{"formula": "Zn5S4Se", "sg": "Cm", "xc": "WC", "cell volume per atom [Å^3/atom]": 20.2}
{"formula": "RbOH (rubidium hydroxide)", "sg": "No. 11", "case": "(001) in-plane biaxial strain of -0.8%", "xc": "PET-OMAD-S (machine-learned potential)", "cell volume per atom [Å^3/atom]": 16.3}
{"formula": "Fe2O3", "sg": "R-3c", "xc": "PBEsol", "cell volume per atom [Å^3/atom]": 8.6, "experimental value": "volume = 10.06 Å³/atom (diffraction)"}
{"formula": "Co3NiSi8", "sg": "No. 12", "case": "(001) in-plane biaxial strain of -0.5%", "xc": "GFN1-xTB (tight binding)", "cell volume per atom [Å^3/atom]": 13.8}
{"formula": "NaScSTe", "sg": "R3m", "case": "R3m order with 50% unlike pairs", "xc": "PET-OMAD-S (machine-learned potential)", "cell volume per atom [Å^3/atom]": 23.3}
{"formula": "Co4MnNi3", "sg": "No. 115", "case": "uniaxial strain ε = +2% along [001]", "xc": "MACE-MPA-0 (machine-learned potential)", "cell volume per atom [Å^3/atom]": 11.3}
{"formula": "N3NbTa2", "sg": "No. 44", "case": "Imm2 ordering, 50% unlike pairs", "xc": "PET-OMAD-S (machine-learned potential)", "cell volume per atom [Å^3/atom]": 10.6}
{"formula": "Fe3Ni2", "sg": "No. 123", "case": "(100) in-plane biaxial strain of +1.5%", "xc": "EAM (force field)", "cell volume per atom [Å^3/atom]": 11.7}
{"formula": "AlGaP2", "sg": "No. 156", "case": "uniaxial strain ε = -0.8% along [0001]", "xc": "GFN1-xTB (tight binding)", "cell volume per atom [Å^3/atom]": 21.8}
{"formula": "GeSi", "sg": "No. 51", "xc": "PET-OMAD-S (machine-learned potential)", "cell volume per atom [Å^3/atom]": 21.2}
{"formula": "Cd3SeTe2", "sg": "No. 119", "case": "(001) in-plane biaxial strain of +1.6%", "xc": "MACE-MPA-0 (machine-learned potential)", "cell volume per atom [Å^3/atom]": 34.8}
{"formula": "Co5Re3", "sg": "No. 25", "case": "(010) in-plane biaxial strain of +1.2%", "xc": "PBEsol", "cell volume per atom [Å^3/atom]": 12.2}
{"formula": "InO3Sc", "sg": "No. 161", "case": "(10-10) in-plane biaxial strain of -0.5%", "xc": "r2SCAN", "cell volume per atom [Å^3/atom]": 12.2}
{"formula": "4H diamond (C)", "sg": "P63/mmc", "xc": "GFN1-xTB (tight binding)", "cell volume per atom [Å^3/atom]": 5.6, "experimental value": "C (Fd-3m): volume = 5.67 Å³/atom (323 K, diffraction)"}
{"formula": "Ca2NbO6Ru", "sg": "No. 87", "xc": "PBE", "cell volume per atom [Å^3/atom]": 12.1}
{"formula": "MnN2O6", "sg": "No. 205", "case": "uniaxial strain ε = -2% along [111]", "xc": "PET-OMat-S (machine-learned potential)", "cell volume per atom [Å^3/atom]": 13.2, "experimental value": "unstrained MnN2O6 (Pa-3): volume = 11.85 Å³/atom (diffraction)"}